Compound  Symmetry  System  expt.  Functional  Remark  Result
Ti$_{3}$HfSi$_{3}$Ge  #6  -1.6% biaxial strain in the (010) plane  -  DFT-PBEsol  -  N(E) within ~0.2 eV of E$_{F}$ 0.263 states/eV per atom; E$_{strain}$ 7.689 meV atom⁻¹; mean biaxial stress (tension positive) -4.783 GPa
In$_{2}$PBr  -  sheet, -1.2% biaxial strain in its plane  -  DFT-PBEsol  -  E$_{strain}$ 2.258 meV atom⁻¹; mean in-plane 2D stress (positive = tensile) -1.136 N/m
Zn$_{5}$CdSTe$_{5}$  #156  -  -  DFT (LDA)  -  V/N 26.4 Å3/atom
zinc-blende gallium(III) nitride  #216  -  GaN (P63mc): volume = 11.52 Å³/atom (diffraction)  GFN1-xTB (tight binding)  -  V/N 12.9 Å3/atom
AlScY$_{6}$N$_{8}$  #12  -  -  DFT-PBE  doubtful: it includes the strain energy of another functional's geometry  E$_{form}$ -1.81 eV atom⁻¹
rock-salt cadmium telluride  #225  -  CdTe (F-43m): volume = 34.01 Å³/atom (diffraction)  DFT-PBE  -  V/N 28.5 Å3/atom
strontium disilicide  #213  +0.75% biaxial strain in the (001) plane  -  SevenNet-0 (machine-learned potential)  -  E$_{strain}$ -0.076 meV atom⁻¹; mean biaxial stress (tension positive) -0.084 GPa
AlNbO4  P21  -  -  DFT-PBE  -  Al-site bond length averaged over the 7 nearest neighbours 2.081 Å
BiAsSe2Te  -  sheet  -  HSE03  doubtful  ionization potential 6.13 eV
CoCu$_{2}$O$_{2}$F  #164  -  -  PBE+U  -  maximum atom-resolved spin moment 2.590 μB
iron palladium  #221  -  -  DFT-PBEsol  not the ground state  E$_{form}$ 0.11 eV atom⁻¹
In$_{2}$NP  #156  -  -  PET-MAD-S 1.6 (machine-learned potential)  -  lowest q = 0 optical phonon frequency ν$_{opt}$ (minus sign if imaginary) 68.56 cm⁻¹
thallous chloride  #225  -  TlCl (Pm-3m): band gap = 3.2 eV (single crystal, luminescence excitation spectra)  GW (G0W0 from PBE)  -  computed band gap 3.94 eV
Sb$_{2}$Al$_{3}$As$_{5}$  #160  -  -  SevenNet-0 (machine-learned potential)  -  K$_{0}$ 40 GPa
Fe2STe  -  sheet, +2.4% uniaxial strain in its plane, at right angles to a shortest lattice vector  -  WC  -  N(E) within ~0.2 eV of E$_{F}$ 0.714 states/eV per atom
manganese(II) telluride  #225  -  MnTe (α, NiAs type, P63/mmc): density = 6.062 g/cm³ (298 K, X-ray unit cell volume)  DFT-PBEsol  not the ground state  unit-cell parameter a 5.578 Å; volumetric mass density 6.986 g/cm3; mean distance to the closest neighbouring atom 2.789 Å
marcasite-type osmium diphosphide  -  +2% uniaxial strain along [100], other dimensions held  unstrained OsP2 (Pnnm): optical gap = 1.2 eV (ceramic, 298 K, diffuse reflectance)  DFT-PBEsol  -  computed band gap 0.70 eV
VNbP$_{2}$  #44  -1.5% biaxial strain in the (001) plane  -  DFT (LDA)  -  average band velocity magnitude at E$_{F}$ 2.593 10⁵ m/s
Ni$_{2}$Co$_{5}$Fe$_{7}$  #10  +2% biaxial strain in the (001) plane  -  WC  -  computed band gap 0.00 eV
vanadia  #139  at 4 GPa  V2O5 (Pmmn) at ambient pressure: volume = 12.65 Å³/atom (diffraction)  SevenNet-0 (machine-learned potential)  -  V/N 15.5 Å3/atom
rutile (titania)  -  -  volume = 10.39 Å³/atom (300 K, diffraction)  PET-MAD-S 1.6 (machine-learned potential)  -  V/N 10.4 Å3/atom
YCd3Si2  P6/mmm  -  -  PET-OMat-S (machine-learned potential)  -  lowest q = 0 optical phonon frequency ν$_{opt}$ (minus sign if imaginary) -90.36 cm⁻¹
cubic BAs  F-43m  -  band gap = 1.82 eV (zincblende)  DFT-PBEsol  -  computed band gap 1.11 eV
Cs3NbAl2C3  P-62m  +6.75% shear strain between [1-100] and [11-20]  -  RPBE  doubtful: the gap is so narrow that the bands may be crossed or inverted  computed direct band gap 0.209 eV